KBaTi2O6 [No. 123]
functional: WC
D(E) averaged from about 0.2 eV below to about 0.2 eV above EF: 0.483 states/eV per atom

CuNiSn [No. 139]
functional: WC+SOC
D(E) averaged from about 0.2 eV below to about 0.2 eV above EF: 0.439 states/eV per atom

TiIrO4 [No. 65], +0.5% uniaxial strain along [001]
functional: GGA-PBE
D(E) averaged from about 0.2 eV below to about 0.2 eV above EF: 0.377 states/eV per atom

CsCl-type RuAl, -3% biaxial strain in the (001) plane
functional: GGA-PBE
volume per atom: 13 Å³ per atom
measured: unstrained RuAl (Pm-3m): volume 13.39 Å³/atom (diffraction)

wurtzite CdTe [No. 186], +2% biaxial strain in the (0001) plane
functional: r2SCAN+rVV10
me*: 0.08 m_e
measured: unstrained CdTe (zincblende, F-43m): electron mass 0.11 m_e (300 K)

HfZr3O8 [P-4m2], -0.8% biaxial strain in the (001) plane
functional: r²SCAN
volume per atom: 11 Å³ per atom

TiBiFe2O6 [R3]
functional: GGA-PBEsol
remark: not the ground state
enthalpy of formation: -1.7 eV atom⁻¹

TaReS3Se [No. 156]
functional: PBE+D3(BJ)
net magnetic moment μ: 0.0 μB per atom

4H-Ge
functional: Tersoff (force field)
lowest ω_opt(Γ) (< 0 if imaginary): 75.35 cm-1

Fe2Ni2N [P4/mmm], -2.4% biaxial strain in the (001) plane
functional: GGA-PBE
a-axis lattice constant: 3.663 Å
lattice constant c: 3.865 Å
volumetric mass density: 7.782 g/cm^3
nearest-neighbor distance averaged over all atoms: 2.004 Å
shortest bond length from Fe to its first coordination sphere: 1.932 Å
maximum distance from Fe to its first-shell neighbors: 2.663 Å

InGaSSe [R3m]
functional: PBE+D3(BJ)
direction-averaged hole mass mh (harmonic mean): 0.217 m_e

La2TiVO6 [No. 225]
functional: MACE-MPA-0 (machine-learned potential)
lowest ω_opt(Γ) (< 0 if imaginary): -223.5 cm-1

SnZnO2 [No. 99]
functional: HSE06@PBE
calculated band gap: 2.2 eV

In2ScGaO6 [No. 146], -2.4% uniaxial strain along [11-20], other dimensions held
functional: GGA-PBE
calculated Eg (direct): 2.411 eV

TaNb5N6 [No. 44], -2% uniaxial strain along [001]
functional: GGA-PBEsol
D(E) averaged from about 0.4 eV below to about 0.4 eV above EF: 0.137 states/eV per atom
strain energy per atom: 7.085 meV per atom
axial stress under uniaxial loading (tensile positive): -10.64 GPa

LuLiH2F2 [No. 160], at 8 GPa
functional: r²SCAN
calculated Eg (direct): 4.162 eV